Computed values

Pt5NiPdSi2 (I-4m2), +0.5% biaxial strain in the (001) plane
functional: PET-MAD-S 1.6 (machine-learned potential)
volume per atom: 16 Å³/atom

Ti3Sn (Pmmn)
functional: PET-MAD-S 1.6 (machine-learned potential)
volume per atom: 18 Å³/atom

CdHg3Te4 (Pmn21, #31), -2.25% biaxial strain in the (001) plane
functional: PBEsol
volume per atom: 34 Å³/atom

TiRuSi (Pnma)
functional: HSE12s
volume per atom: 14 Å³/atom
observed: TiRuSi (Ima2): volume 14.16 Å³/atom (diffraction)

B5P2AsSb2 (C2, #5)
functional: PBEsol
volume per atom: 14 Å³/atom

Te (Pm-3m, #221), at 1.5 GPa
functional: r2SCAN-L
volume per atom: 32 Å³/atom
observed: Te (P3121) at ambient pressure: volume 33.99 Å³/atom (diffraction)

Tl3AsSeS2 (Cm, #8)
functional: LDA
volume per atom: 25 Å³/atom

SrNiPdSi (R3m, #160)
functional: PBEsol
volume per atom: 19 Å³/atom

B1 InAs
functional: MS1
volume per atom: 23 Å³/atom
observed: InAs (F-43m): volume 27.79 Å³/atom (diffraction)

Ta2Mn3Al (P4/mmm), -1.2% biaxial strain in the (110) plane
functional: optB86b-vdW
volume per atom: 13 Å³/atom

TlCu2InCl6 (R-3, #148), -2.25% uniaxial strain along [11-20]
functional: r²SCAN
volume per atom: 28 Å³/atom

C16H6N4O4 (P21, #4), at 3 GPa
functional: r2SCAN+D3(BJ)
volume per atom: 9 Å³/atom
observed: C16H6N4O4 (P21) at ambient pressure: volume 10.83 Å³/atom (100 K, diffraction)

Ca2HgO2Cl2 (C2/m)
functional: r²SCAN
volume per atom: 20 Å³/atom

TiRuO4 (C2/m, #12)
functional: SevenNet-0 (machine-learned potential)
volume per atom: 13 Å³/atom

PbMgSSe (R3m, #160)
functional: PET-OMAD-S (machine-learned potential)
volume per atom: 23 Å³/atom

C11H12FIN4O3 (P1), at 1 GPa
functional: r2SCAN+D3(BJ)
volume per atom: 9 Å³/atom
observed: C11H12FIN4O3 (P1) at ambient pressure: volume 10.30 Å³/atom (293 K, diffraction)

Ni2IrPtCu2Al2 (P-4m2, #115)
functional: PBEsol
volume per atom: 13 Å³/atom

TiSi2O6 (C2, #5), +1.2% uniaxial strain along [010]
functional: PBEsol
volume per atom: 15 Å³/atom

LuMg2La (Fm-3m, #225)
functional: r²SCAN
volume per atom: 29 Å³/atom

In7GaAs4Sb4 (Pm, #6)
functional: r²SCAN
volume per atom: 31 Å³/atom

Ge3SeTe2 (Pmmn, #59), +1.2% uniaxial strain along [100]
functional: PBEsol
volume per atom: 25 Å³/atom

C11H7AuIN (P-1, #2), at 8 GPa
functional: r2SCAN+D3(BJ)
volume per atom: 10 Å³/atom
observed: C11H7AuIN (P-1) at ambient pressure: volume 13.35 Å³/atom (296 K, diffraction)

CsRbPtH4 (I-4m2, #119), -1% uniaxial strain along [100]
functional: optB88-vdW
volume per atom: 22 Å³/atom

YGa (Cmcm, #63), -2% uniaxial strain along [100]
functional: HSE06
volume per atom: 24 Å³/atom
observed: unstrained YGa (Cmcm): volume 23.79 Å³/atom (diffraction)

Ba3Ti2O7 (Imm2, #44), -3% biaxial strain in the (010) plane
functional: PET-MAD-S 1.6+D3(BJ) (machine-learned potential)
volume per atom: 14 Å³/atom

LaSO (Cmce, #64)
functional: PET-OMAD-S (machine-learned potential)
volume per atom: 19 Å³/atom
observed: volume 19.43 Å³/atom (diffraction)

Fe3Co2PdNi6 (Pmm2)
functional: HSE06
volume per atom: 12 Å³/atom

Co3PdTe8 (C2/m, #12), -0.8% uniaxial strain along [010]
functional: r²SCAN
volume per atom: 24 Å³/atom

Fr4K2ICl5 (P-3m1, #164)
functional: r²SCAN
volume per atom: 43 Å³/atom

Mo2SSe3 (Cm)
functional: PET-OMAD-S+D3(BJ) (machine-learned potential)
volume per atom: 18 Å³/atom

Co2B (I4/mcm, #140), +0.5% uniaxial strain along [110]
functional: SOGGA11
volume per atom: 9 Å³/atom
observed: unstrained Co2B (I4/mcm): volume 8.85 Å³/atom (diffraction)

FeCo3Si2 (C2/m, #12), at 7.5 GPa
functional: HSE06
remark: doubtful
volume per atom: 11 Å³/atom